First-principles data

[DFT (r2SCAN)] VMoRh2 (No. 65): V-3d N(EF) per eV per V atom = 1.20, Mo-4d N(EF) per eV per Mo atom = 0.85, Rh-4d N(EF) per eV per Rh atom = 0.40
[DFT (r2SCAN)] LaRuSi (No. 129) (remark: metallic, and in good metals electrons carry most of the heat): electronic thermal conductivity from the Wiedemann–Franz law at room temperature = 14 W/m·K, K/G = 1.71, longitudinal sound velocity = 4.25 km/s, shear-wave speed cs = 2.44 km/s, average elastic wave velocity vm = 2.71 km/s, Debye temperature = 290 K, κL,min = 0.65 W/m·K
[DFT (r2SCAN)] Zr6In5Sn (No. 71): ε2^inter(3 eV) = 16, ε2^inter(5 eV) = 12
[DFT (r2SCAN)] ordered Cs0.25Li0.75Cl (No. 63): energy above the convex hull = 18 meV/atom, cohesive energy per atom = 3.43 eV atom⁻¹, mass density = 2.66 g/cc
[DFT (r2SCAN)] LaCu2GaSi (P4/nmm): resistivity–mean free path product along the worst axis = 17.9 ×10⁻¹⁶ Ω m²
[r²SCAN+U] KMnW2O8 (C2/m): E_form = -2.17 eV atom⁻¹
[r²SCAN+rVV10] La6P3Se2S (C2/m): CIE 1976 lightness = 53, a* (CIELAB colour) = -10, b* value = -11, colour coordinate C* (CIELAB) = 15
[DFT (r2SCAN)] Sr3AlGe3 (No. 12): ε2^inter(0.5 eV) = 18, ε2^inter(0.75 eV) = 24, ε2^inter(1 eV) = 13, ε2^inter(1.25 eV) = 13, ε2^inter(1.5 eV) = 13, ε2^inter(2 eV) = 14
[r²SCAN+U] ordered Sr0.5Ca3.5Mn3TiO12 (No. 38): energy offset ΔE to the next same-spin valence band = 0.05 eV
[DFT (r2SCAN)] Cu2MnTi3Se8 (R-3m): stiffness matrix element C11 = 120 GPa, stiffness matrix element C12 = 51.7 GPa, stiffness matrix element C13 = 52.6 GPa, stiffness matrix element C33 = 128 GPa, stiffness matrix element C44 = 22.8 GPa, stiffness matrix element C14 = 4.7 GPa
[r²SCAN+U] elpasolite Cs2KCrF6: main component Vzz of the EFG tensor at Cs = 0.00 ×10²¹ V/m², main component Vzz of the EFG tensor at K = 0.00 ×10²¹ V/m², main component Vzz of the EFG tensor at Cr = 0.00 ×10²¹ V/m², main component Vzz of the EFG tensor at F = 7.42 ×10²¹ V/m², quadrupole asymmetry parameter for fluorine = 0.00
[r²SCAN+rVV10] KCeCuTe4 (No. 129): current spin polarization = -20 %
[DFT (r2SCAN)] Am2O2At (C2/m): Am-6d N(EF) per eV per Am atom = 0.047, Am-5f N(EF) per eV per Am atom = 0.88, O-2p N(EF) per eV per O atom = 0.066, At-6p N(EF) per eV per At atom = 0.030
[DFT (r2SCAN)] Rh2Ge3 (No. 12): CIE 1976 lightness = 76, a* (CIELAB colour) = -1, b* value = 3, colour coordinate C* (CIELAB) = 3
[DFT (r2SCAN)] Mo3As7 (Im-3m): ε2^inter(0.5 eV) = 62, ε2^inter(0.75 eV) = 26, ε2^inter(1 eV) = 11, ε2^inter(1.25 eV) = 11, ε2^inter(1.5 eV) = 8.9, ε2^inter(2 eV) = 14
[r²SCAN+rVV10] Cs2LaCeS4 (No. 164): basal-plane hole effective mass = 27 m₀
[DFT (r2SCAN)] BaCoZn2Ga (No. 123): rigidity modulus = 38.7 GPa, modulus of elasticity in tension = 96.4 GPa, Poisson's ratio = 0.25, mass density = 6.28 g/cc, B = 63.2 GPa, universal anisotropy index A^U = 2.3
[DFT (r2SCAN)] La6CoRh2 (P21/c): resistivity–mean free path product along the worst axis = 29.6 ×10⁻¹⁶ Ω m², current spin polarization = 5 %
[DFT (r2SCAN)] SrMg8Ga4 (No. 139): resistivity–mean free path product along the worst axis = 19.7 ×10⁻¹⁶ Ω m²
[hybrid DFT (HSE06)] Cu2Br3 (Cc): calculated E_gap = 0.00 eV
[DFT (r2SCAN)] LiScPd2 (No. 123): mean Li Bader volume = 3.2 Å³, mean Sc Bader volume = 10.4 Å³, mean Pd Bader volume = 24.4 Å³
[r²SCAN+rVV10 shifted to the HSE06 gap] Rb2LiSbCl6 (Fm-3m): n∞ = 1.89, ε∞ = 3.56, index of refraction n for 589 nm light = 1.95, Abbe no. = 18, photon energy hν at the 1 per micron onset of direct absorption = 4.19 eV, calculated E_onset − Eg = 0.46 eV
[hybrid DFT (HSE06)] niobium oxynitride (No. 12): calculated minimum vertical gap between the valence and conduction bands = 2.94 eV, calculated band gap including spin-orbit coupling = 2.84 eV [experiment: NbON (P21/c): band gap = 2.1 eV (film), optical gap = 2.1 eV (at an unstated temperature, on a film)]
[r²SCAN+U] CaCu3(P2O7)2 (No. 14): V/N = 11.2 Å^3/atom
[r²SCAN+rVV10] CuHTe (P-1): V/N = 18.8 Å^3/atom
[DFT (r2SCAN)] La6CmO12 (No. 148): mean La Bader volume = 19.0 Å³, mean Bader volume per curium atom = 14.3 Å³, mean O Bader volume = 15.6 Å³
[DFT (r2SCAN)] SrYNi2As2 (No. 164): Sr-4d N(EF) per eV per Sr atom = 0.093, Y-4d N(EF) per eV per Y atom = 0.20, Ni-3d N(EF) per eV per Ni atom = 0.42, As-4s N(EF) per eV per As atom = 0.010, As-4p N(EF) per eV per As atom = 0.21
[r²SCAN+rVV10] TlAg2AsSe4 (No. 23): main component Vzz of the EFG tensor at Tl = -1.59 ×10²¹ V/m², quadrupole asymmetry parameter for thallium = 0.93, main component Vzz of the EFG tensor at Ag = -11.1 ×10²¹ V/m², quadrupole asymmetry parameter for silver = 0.47, main component Vzz of the EFG tensor at As = -0.99 ×10²¹ V/m², quadrupole asymmetry parameter for arsenic = 0.50
[DFT (r2SCAN)] Zr2PdPtGa2 (P-6m2): resistivity–mean free path product along the worst axis = 22.0 ×10⁻¹⁶ Ω m²
[DFT (r2SCAN)] La5Sc4Ga4 (No. 87): resistivity–mean free path product along the worst axis = 55.8 ×10⁻¹⁶ Ω m², current spin polarization = 32 %
[r²SCAN+U] Li2NiSn3O8 (No. 166): energy offset ΔE to the next same-spin valence band = 0.00 eV
[r²SCAN+rVV10] CsCuAs (No. 12): V/N = 30.4 Å^3/atom